{"formula": "α-PbO", "sg": "P4/nmm", "xc": "QSGW", "Eg^dir (QSGW) [eV]": 4.42, "experiment": "smallest direct gap = 2.84 eV (300 K, optical absorption)"}
{"formula": "ordered ZnSn0.5Si0.5As2", "sg": "No. 82", "xc": "QSGW", "Eg^dir (QSGW) [eV]": 1.64}
{"formula": "Rb2MgSiTe2Se2", "sg": "No. 42", "xc": "QSGW", "Eg^dir (QSGW) [eV]": 4.09}
{"formula": "barium fluosilicate (BaSiF6)", "sg": "No. 166", "xc": "QSGW", "Eg^dir (QSGW) [eV]": 14.85}
{"formula": "CaGeSCl", "sg": "P-3m1", "xc": "QSGW", "Eg^dir (QSGW) [eV]": 1.26}
{"formula": "Na7CaSi8O7N9", "sg": "P1", "xc": "QSGW", "Eg^dir (QSGW) [eV]": 6.76}
{"formula": "MgBe2Te3", "sg": "No. 36", "xc": "QSGW", "Eg^dir (QSGW) [eV]": 4.28}
{"formula": "Pb2WMoO8", "sg": "I-4", "xc": "QSGW", "Eg^dir (QSGW) [eV]": 5.18}
{"formula": "Mg2AsN3", "sg": "No. 36", "xc": "QSGW", "Eg^dir (QSGW) [eV]": 5.73}
{"formula": "alpha-lithium metagallate", "sg": "No. 166", "xc": "QSGW", "Eg^dir (QSGW) [eV]": 8.42, "experiment": "LiGaO2 (Pna21): optical gap = 5.6 eV (at an unstated temperature, on a sample made by ion exchange)"}
{"formula": "Li2HgSiO4", "sg": "Pmn21", "xc": "QSGW", "Eg^dir (QSGW) [eV]": 5.77}
{"formula": "CsAgHfSe3", "sg": "No. 11", "xc": "QSGW", "Eg^dir (QSGW) [eV]": 2.08}
{"formula": "Sc2O2Te", "sg": "I4/mmm", "xc": "QSGW", "Eg^dir (QSGW) [eV]": 3.12}
{"formula": "ordered As2Se1.5S1.5", "sg": "No. 8", "xc": "QSGW", "Eg^dir (QSGW) [eV]": 1.65}